First-principles data

Task: estimate the r2SCAN result for PdIn (R-3m).
Answer: volume 17 Å³ per atom

Q: What does AM05 give for Cd2ZnTe3 (P3m1) (-0.5% biaxial strain in the (0001) plane)?
A: The volume is 32 Å³ per atom.

Task: estimate the PET-MAD-S 1.6 (machine-learned potential) result for mercuric silicofluoride (HgSiF6) (R-3, no. 148).
Answer: volume 13 Å³ per atom

Task: estimate the PET-OMat-S (machine-learned potential) result for AgCu2InS4 (I-42m).
Answer: volume 21 Å³ per atom

Experiment gives unstrained InTe (Fm-3m) a volume of 29.22 Å³/atom (diffraction).
Task: estimate the LDA result for indium(II) telluride (InTe) (R3m, no. 160) (-4.5% (0001) biaxial strain).
Answer: volume 32 Å³ per atom

Task: estimate the PBEsol result for InGa2PBi2 (I-4m2, no. 119).
Answer: volume 29 Å³ per atom

Task: estimate the vdW-DF2 result for Cs2SrH4 (I4/mmm, no. 139).
Answer: volume 27 Å³ per atom

Task: estimate the HSE06+D3(BJ) result for Hf2Se4I3Br (P1).
Answer: volume 29 Å³ per atom

Q: What does PET-OMat-S+D3(BJ) (machine-learned potential) give for BiPS2I2 (Pm, no. 6)?
A: The volume is 30 Å³ per atom.

Q: What does HSE03 give for Ta3W2Nb (P4/mmm, no. 123)?
A: The volume is 17 Å³ per atom.

Q: What does MACE-MPA-0 (machine-learned potential) give for AgIn3As2S2 (P-4m2, no. 115)?
A: The volume is 28 Å³ per atom.

Q: What does MS2 give for Mg2LuAg (F-43m, no. 216)?
A: The volume is 21 Å³ per atom.

Task: estimate the r2SCAN result for AgCdGaSe3 (Cm, no. 8).
Answer: volume 26 Å³ per atom

Q: What does CAM-B3LYP give for Cd3HgMn2Te6 (P3m1, no. 156) (remark: not the ground state)?
A: The volume is 35 Å³ per atom.

Task: estimate the LDA result for PbSnSSe (P2/m, no. 10) (-0.5% uniaxial strain parallel to [100]).
Answer: volume 26 Å³ per atom

Experimentally, unstrained GaN (P63mc) has a volume of 11.52 Å³/atom (diffraction).
Q: What does Stillinger-Weber (force field) give for zinc blende gallium mononitride (+1.2% (110) biaxial strain)?
A: The volume is 12 Å³ per atom.

Task: estimate the PBEsol result for Fr2PIBr4 (I4mm, no. 107).
Answer: volume 40 Å³ per atom

Task: estimate the r2SCAN result for MgLa2 (Cmcm, no. 63) (+1% (001) biaxial strain).
Answer: volume 34 Å³ per atom

Task: estimate the rev-vdW-DF2 result for PtPd (Pmmn, no. 59).
Answer: volume 15 Å³ per atom

Q: What does HSE06 give for MgAlGaSnAs4 (I-4, no. 82)?
A: The volume is 25 Å³ per atom.

Q: What does r2SCAN give for ruthenium dinitride (RuN2) (Pnnm, no. 58) (at 6 GPa)?
A: The volume is 9 Å³ per atom.

Measurements on unstrained SiC (P63mc) find a volume of 10.34 Å³/atom (diffraction).
Task: estimate the r²SCAN-L result for 2H-carborundum (+2.4% (11-20) biaxial strain).
Answer: volume 11 Å³ per atom

Q: What does vdW-DF3-opt1 give for TaVSi2P2 (P4mm, no. 99)?
A: The volume is 14 Å³ per atom.

Q: What does HISS give for NiAs-type scandium monotelluride (P6_3/mmc, no. 194) (+1% (11-20) biaxial strain)?
A: The volume is 26 Å³ per atom.